Simulation summary

[MACE-MPA-0 (machine-learned potential)] NbMoPt4Si6 (Pm), -0.5% uniaxial strain along [010]: volume = 15.0 Å^3/atom
[PET-MAD-S 1.6 (machine-learned potential)] CsCuO2 (Cmcm), +0.75% biaxial strain in the (001) plane: volume = 22.0 Å^3/atom [expt.: unstrained CsCuO2 (Cmcm): volume 21.59 Å³/atom (diffraction)]
[PBE+D3(BJ)] Sn₄S₅Se₃ (Pm), Pm order with 46% unlike pairs: volume = 23.8 Å^3/atom
[PET-OMat-S+D3(BJ) (machine-learned potential)] Cd₅HgS₆ (Cm): volume = 25.3 Å^3/atom